Calculated properties

Cd$_{2}$YSbO$_{6}$ (#146) | DFT-r2SCAN (remark: without LO-TO splitting) | maximum zone-center phonon frequency (no LO-TO splitting) 711 cm-1
NiAuSn (#139), -0.75% uniaxial strain along [100] | DFT-PBEsol (remark: without LO-TO splitting) | maximum zone-center phonon frequency (no LO-TO splitting) 205 cm-1
Co2IrSi3 (P4/mmm) | DFT-PBEsol | single-crystal elastic constant C33 293.6 GPa | single-crystal elastic constant C44 65.35 GPa | Voigt-Reuss-Hill Poisson ratio ν$_{VRH}$ 0.394 | polycrystalline longitudinal sound velocity 5.767 km s⁻¹ | shear sound speed (polycrystalline) 2.415 km s⁻¹ | Debye temperature Θ$_{D}$ from the average sound velocity 362.3 K
LaGeS (#129) | DFT-PBEsol | N(E) within ~0.2 eV of E$_{F}$ 0.480 states/eV per atom | isotropically averaged Drude plasma energy 5.043 eV | in-plane Drude plasma frequency 6.098 eV | intraband plasma energy for polarisation parallel to the c axis 1.380 eV | ρ × λ (directional average) 15.77 10⁻¹⁶ Ω m² | product of resistivity and electron mean free path in the ab plane 11.08 10⁻¹⁶ Ω m²
ScInBiO$_{2}$ (#107), -1.2% biaxial strain in the (001) plane | DFT-r2SCAN | atomic volume 18.0 A^3/atom
RuTiAl (#107) | SevenNet-l3i5 (machine-learned potential) | Voigt–Reuss–Hill shear modulus 22.60 GPa | E$_{Hill}$ 64.66 GPa | single-crystal elastic constant C11 185.0 GPa | single-crystal elastic constant C12 174.7 GPa | single-crystal elastic constant C13 129.1 GPa | single-crystal elastic constant C33 177.3 GPa
KLiZrF$_{6}$ (#149) | RPA@r²SCAN | formation energy from the elements -3.55 eV/atom
CsRbAu2O4 (Amm2), at 1 GPa | DFT-r2SCAN | atomic volume 22.2 A^3/atom
PdPt$_{2}$Sb$_{2}$ (#166) | DFT-HSE06 | theoretical electronic band gap 0.00 eV
Zn$_{8}$Se$_{3}$Te$_{5}$ (#156) | DD-RSH-CAM | theoretical electronic band gap 1.88 eV
SrBa$_{3}$S$_{4}$ (#166) | SevenNet-0 (machine-learned potential) | formation energy from the elements -2.13 eV/atom
RbMg$_{4}$PAs$_{2}$ (#123) | DFT (LDA) | atomic volume 23.8 A^3/atom
Rh2Cu3 (I4/mmm), at 4 GPa | HISS (remark: doubtful: it relaxed to a cell whose proportions differ from the given one's by over 8%) | N(E) within ~0.2 eV of E$_{F}$ 0.361 states/eV per atom | spin polarisation of the electronic states near the Fermi level -30.75 % | largest on-site spin moment 1.318 μB
Pb2Sn2S3Se (R-3m), -1.5% uniaxial strain along [0001] | DFT-r2SCAN | lowest zone-center optical phonon frequency (negative if imaginary) -51.42 cm-1
MgZnSe$_{2}$ (#160), -3% biaxial strain in the (0001) plane | PET-OMat-S (machine-learned potential) | isotropic average of the lattice thermal conductivity tensor at 300 K 12.68 W/(m K) | lattice thermal conductivity perpendicular to the c axis at 300 K 12.84 W/(m K) | c-axis phonon thermal conductivity κ$_{ph}$ at T = 300 K 12.35 W/(m K) | κ$_{l}$,avg (300 K, no isotope scattering) 13.32 W/(m K)
Cs2RbNi3H9 (R-3m) | DFT-PBEsol | lowest zone-center optical phonon frequency (negative if imaginary) 51.52 cm-1
ScSnTe (#129), at 2 GPa | PET-OMat-S (machine-learned potential) (remark: without LO-TO splitting) | maximum zone-center phonon frequency (no LO-TO splitting) 203 cm-1
Cs$_{3}$RbTe$_{2}$ (#115), +1.5% biaxial strain in the (001) plane | DFT-r2SCAN | static dielectric constant 6.0
Cu3Ga (Pm-3m) | optB88-vdW | N(E) within ~0.2 eV of E$_{F}$ 0.300 states/eV per atom | mean Fermi speed 10.70 10⁵ m/s
Be$_{2}$Zn$_{2}$TeSe$_{3}$ (#5) | PET-MAD-S 1.6 (machine-learned potential) | Voigt–Reuss–Hill shear modulus 38.29 GPa | E$_{Hill}$ 95.39 GPa | highest phonon frequency at q = 0 for the cell used in the calculation 497.6 cm-1 | mixing enthalpy with respect to I$\bar{4}$2d BeZnTe$_{2}$ and I$\bar{4}$2d BeZnSe$_{2}$ 20.46 meV per atom | Voigt-Reuss-Hill Poisson ratio ν$_{VRH}$ 0.246 | polycrystalline longitudinal sound velocity 4.740 km s⁻¹
Rb$_{2}$AuBr$_{3}$Cl (#38) | DFT-r2SCAN | density ρ 4.179 g/cc | mean nearest-neighbour (NN) spacing 2.771 Å | unit cell dimension a 4.464 Å | lattice parameter b 10.49 Å | lattice constant c 10.91 Å | Au-site bond length averaged over the 4 nearest neighbours 2.547 Å
NaSr$_{2}$AcTe$_{2}$Se$_{2}$ (#10) | DFT-r2SCAN | unit cell dimension a 7.960 Å | lattice parameter b 4.555 Å | lattice constant c 8.002 Å | density ρ 5.138 g/cc | mean nearest-neighbour (NN) spacing 3.179 Å | lattice angle β of the conventional cell 110.9 deg
Ca$_{4}$TeSeF$_{4}$ (#65) | DFT-r2SCAN | density ρ 3.966 g/cc | mean nearest-neighbour (NN) spacing 2.517 Å | unit cell dimension a 5.482 Å | lattice parameter b 12.34 Å | lattice constant c 5.480 Å | average nearest-neighbor distance around Te (CN = 20) 3.544 Å
RhCu$_{2}$Ag$_{2}$ (#12) | DFT-PBEsol | theoretical electronic band gap 0.00 eV
Sr2AuAs (R-3m) | MACE-MPA-0 (machine-learned potential) | formation energy from the elements -0.91 eV/atom
delafossite copper(I) aluminate (#166), -1% biaxial strain in the (11-20) plane | DFT-r2SCAN | atomic volume 9.8 A^3/atom [lab value: unstrained CuAlO2 (R-3m): volume = 10.04 Å³/atom (diffraction)]
Ba$_{6}$HfO$_{8}$ (#225) | DFT-r2SCAN | formation energy from the elements -3.06 eV/atom
BaAl (#63) | DFT (LDA) | theoretical electronic band gap 0.00 eV
Sn$_{4}$GeSi$_{3}$ (#160), +4.5% shear strain between [1-100] and [0001] | DFT-r2SCAN (remark: doubtful) | N(E) within ~0.2 eV of E$_{F}$ 0.167 states/eV per atom
TaZnGa$_{2}$ (#123) | MS1 | N(E) within ~0.2 eV of E$_{F}$ 0.464 states/eV per atom | mean Fermi speed 6.651 10⁵ m/s
rock-salt TiN (Fm-3m), -2.4% biaxial strain in the (111) plane | r²SCAN-L | atomic volume 9.2 A^3/atom [lab value: unstrained TiN (Fm-3m): volume = 9.49 Å³/atom (diffraction)]
SnCSi (#44) | DFT-r2SCAN | atomic volume 17.1 A^3/atom